DFT results

formula & symmetry & case & theory & cell volume per atom [Å^3/atom] & expt. \\
\hline
tantalum mononitride & P-6 & - & r²SCAN & 11.1 & TaN (P6/mmm): volume 11.28 Å³/atom (diffraction) \\
La₃AgO₅ (lanthanum silver oxide) & P6₃/mcm & - & r²SCAN & 15.2 & - \\
NaCdOF & P4/mmm & - & r²SCAN+rVV10 & 12.5 & - \\
La₂Co₂S₅ (lanthanum cobalt sulfide) & Cmc2₁ & - & HSE06+D3 & 19.8 & - \\
NiAs-type PtSb & P6₃/mmc & spin-paired calculation & r²SCAN+rVV10 & 20.6 & PtSb (P63/mmc): volume 20.20 Å³/atom (diffraction) \\
TaNb₂O₅ (tantalum niobium oxide) & R-3 & - & r²SCAN & 12.9 & - \\
Fe₈Rh₃Pd intermetallic & I4/mmm & - & r²SCAN & 12.9 & - \\
Co2O(AsO4) & C2/c & - & r²SCAN & 11.5 & - \\
Sr₆C (strontium carbide) & P-31m & - & r²SCAN & 47.0 & - \\
ferric selenide & Pmmn & - & r²SCAN+rVV10 & 23.7 & - \\
LiFe₃Pd₄Al₈ intermetallic & Pm-3m & - & r²SCAN & 13.5 & - \\
Zn₂Ga₃Ge₅ (zinc gallium germanide) & C2 & - & r²SCAN & 20.7 & - \\
Ta₂MnNi₆Ga₃ intermetallic & I4/mmm & - & r²SCAN & 12.8 & - \\
Ta₇C (tantalum carbide) & C2/m & - & r²SCAN & 16.7 & - \\
MoMnTeO₆ & P2₁2₁2 & - & r²SCAN & 13.6 & - \\
Zn₂TeS & Pna2₁ & - & r²SCAN+rVV10 & 23.4 & - \\
LiCuMn₃Se₄ (lithium copper manganese selenide) & P-43m & - & r²SCAN & 22.6 & - \\
MoP2 & P63/mmc & - & r²SCAN+rVV10 & 16.3 & - \\
KNaTiF6 & P21/c & - & r²SCAN & 15.0 & - \\
CoPdGe (cobalt palladium germanide) & Pnma & - & GGA-PBEsol & 13.0 & - \\
SrY₂ZnO₅ (strontium yttrium zinc oxide) & P2₁/c & - & r²SCAN & 13.4 & - \\
MgNiZrO4 & P2/c & - & r²SCAN+U & 11.2 & - \\
V₂Mn₂C (vanadium manganese carbide) & P4/mmm & - & r²SCAN & 11.6 & - \\
MgAlVO₄ (magnesium aluminum vanadium oxide) & Cmcm & - & r²SCAN & 10.5 & - \\
ScNbOSe3 & P42/mmc & - & r²SCAN+rVV10 & 21.6 & - \\
CoPd₇Ga₄ intermetallic & Pm & - & r²SCAN & 14.4 & - \\
ZrVTe₄ (zirconium vanadium telluride) & Pc & - & r²SCAN+rVV10 & 28.4 & - \\
Nb₂RuBa₂KO₉ & P2/m & - & r²SCAN & 13.2 & - \\
CuSeS₃ & P1 & - & r²SCAN+rVV10 & 21.6 & - \\
HfTi₇MnB₁₈ (hafnium titanium manganese boride) & R3m & - & r²SCAN & 8.7 & - \\
K₃Ti₄C₈N₁₆ & P-3m1 & - & r²SCAN & 13.0 & - \\
La₂Mg₂Te₅ (lanthanum magnesium telluride) & Pm & - & r²SCAN+rVV10 & 34.1 & - \\